Hg3 Li1 [P6<sub>3</sub>/mmc, No. 194]; LDA; computed E<sub>gap</sub>: 0.00 eV; vs experimental value: band gap = 0 eV (DO_19, a metal, no gap)
SrHfO3 [Pnma], (001) surface, 5.7 Å film; r2SCAN; computed E<sub>gap</sub>: 3.72 eV; vs experimental value: SrHfO3 (Pnma): band gap = 6.1 eV (film, spectroscopic ellipsometry)
N2 Ti1 Zr1(010) [Pmmn, No. 59], 6.7 Å thick film; PBEsol; computed E<sub>gap</sub>: 0.00 eV
Br2 Cu1 Li1 [P-4m2, No. 115], 2D slab, 1 layer thick; HSE06; computed E<sub>gap</sub>: 4.13 eV